{"compound": "magnesium vanadium sulfide MgV₂S₄", "space_group": "C2/m", "system": "on the lattice of MgV2Se4", "method": "DFT-PBEsol", "net magnetic moment μ [μB per atom]": 0.0}
{"compound": "CaLaCd2", "space_group": "Fm-3m", "method": "WC", "enthalpy of formation [eV atom⁻¹]": -0.4}
{"compound": "Pb₂CdSSe₂", "space_group": "P3̄m1", "method": "r2SCAN+rVV10", "enthalpy of formation [eV atom⁻¹]": -0.7}
{"compound": "BaBO₃", "space_group": "P1", "system": "at 3 GPa", "method": "hybrid DFT (HSE06)", "calculated electronic band gap [eV]": 5.1}
{"compound": "cesium cadmium thallium chloride CsCdTlCl₆", "space_group": "P312", "system": "-1.5% biaxial strain in the (0001) plane", "method": "DFT (r2SCAN)", "remark": "without LO-TO splitting", "highest phonon wavenumber at q = 0 (without LO–TO splitting) [cm^-1]": 249}
{"compound": "indium bismuth selenide In₂Bi₂Se₅", "space_group": "P3̄m1", "system": "-3% biaxial strain in the (0001) plane", "method": "DFT (LDA)", "energy relative to the unstrained structure [meV atom⁻¹]": 12.55, "average in-plane stress (tensile positive) [GPa]": -2.544}
{"compound": "γ-Ge₃N₄", "system": "+1% uniaxial strain along [001]", "lab value": "unstrained Ge3N4 (Fd-3m): highest zone-centre phonon 854 cm⁻¹ (polycrystal, Raman)", "method": "DFT-PBEsol", "remark": "without LO-TO splitting", "highest phonon wavenumber at q = 0 (without LO–TO splitting) [cm^-1]": 820}
{"compound": "TaTiCN", "space_group": "Pmm2", "method": "DFT-PBEsol", "remark": "without LO-TO splitting", "highest phonon wavenumber at q = 0 (without LO–TO splitting) [cm^-1]": 618}
{"compound": "LiBa₂SbO", "space_group": "P4/mmm", "method": "MACE-MPA-0 (machine-learned potential)", "shear modulus (VRH average) [GPa]": 23.98, "Hill Young's modulus EH [GPa]": 59.01, "C11 [GPa]": 73.98, "C12 [GPa]": 18.92, "C13 [GPa]": 27.49, "C33 [GPa]": 41.29}
{"compound": "La₃Sb₂Te", "space_group": "P3̄m1", "method": "SevenNet-0 (machine-learned potential)", "bulk modulus B [GPa]": 53}
{"compound": "wurtzite CdSe", "system": "at 2 GPa", "lab value": "CdSe (P63mc) at ambient pressure: a = 6.05 Å; CdSe (cadmoselite, wurtzite type, P63mc) at ambient pressure: density 5.66 g/cm³ (X-ray density)", "method": "DFT (r2SCAN)", "unit-cell parameter a [angstrom]": 4.291, "unit cell dimension c [angstrom]": 7.005, "crystallographic density Dx [g/cc]": 5.690, "mean NN distance [angstrom]": 2.626, "shortest Se–X distance (X in the first shell) [angstrom]": 2.626, "longest Se–neighbour distance in the first coordination sphere [angstrom]": 2.631}
{"compound": "Ti-Nb-Bi compound Ti₂NbBi", "space_group": "P4/mmm", "method": "PET-OMat-S (machine-learned potential)", "enthalpy of formation [eV atom⁻¹]": -0.1}
{"compound": "Cu2S", "space_group": "Cmcm", "lab value": "Cu2S (phase not stated): band gap 1.2 eV (0 K)", "method": "DFT (r2SCAN)", "calculated electronic band gap [eV]": 0.0}
{"compound": "ordered In₀.₁₂₅Ga₀.₈₇₅Se₀.₇₅S₀.₂₅", "space_group": "P3m1", "system": "at 1.5 GPa", "method": "mTASK", "calculated Eg (direct) [eV]": 2.269}
{"compound": "ordered In₀.₆Al₀.₄Sb", "space_group": "Imm2", "method": "PET-MAD-S 1.6+D3(BJ) (machine-learned potential)", "enthalpy of formation [eV atom⁻¹]": -0.2}
{"compound": "magnesium scandium hafnium oxide MgSc₂HfO₆", "space_group": "R3", "method": "MN15", "calculated electronic band gap [eV]": 8.2}
{"compound": "W-Ru-Ni compound W₂RuNi", "space_group": "Pmm2", "method": "DFT-PBEsol", "calculated electronic band gap [eV]": 0.0}
{"compound": "La-Sc-Ga compound LaSc₂Ga₂", "space_group": "I4/mmm", "method": "DFT-PBEsol", "remark": "without LO-TO splitting", "highest phonon wavenumber at q = 0 (without LO–TO splitting) [cm^-1]": 236}
{"compound": "CaCl2-type GeO₂", "system": "at 4.5 GPa", "lab value": "GeO2 (P42/mnm) at ambient pressure: volume 9.20 Å³/atom (diffraction)", "method": "hybrid DFT (HSE06)", "volume per atom [A^3/atom]": 9}
{"compound": "zinc telluride ZnTe", "space_group": "F4̄3m", "system": "-1.5% biaxial strain in the (001) plane", "lab value": "unstrained ZnTe (F-43m): band gap 2.29 eV (298 K)", "method": "r2SCAN+D3(BJ)+SOC", "calculated Eg (direct) [eV]": 1.629}
{"compound": "HfScZnGa", "space_group": "F-43m", "method": "DFT-PBEsol", "lowest q = 0 optical phonon frequency ν_opt (minus sign if imaginary) [cm^-1]": 149.4}
{"compound": "scandium cadmium bismuth oxide ScCd₂BiO₆", "space_group": "R3", "system": "on the lattice of ScZn2BiO6", "method": "DFT (r2SCAN)", "remark": "without LO-TO splitting", "highest phonon wavenumber at q = 0 (without LO–TO splitting) [cm^-1]": 777}
{"compound": "cobalt silicide Co₄Si", "space_group": "I4/m", "system": "-1.5% uniaxial strain along [001]", "method": "MACE-MPA-0 (machine-learned potential)", "lowest q = 0 optical phonon frequency ν_opt (minus sign if imaginary) [cm^-1]": 168.8}
{"compound": "CdZn2S2Se", "space_group": "Imm2", "method": "DFT-PBEsol", "remark": "doubtful", "mean electronic dielectric constant ε∞": 6.715, "long-wavelength refractive index n∞ averaged over polarisation directions": 2.591}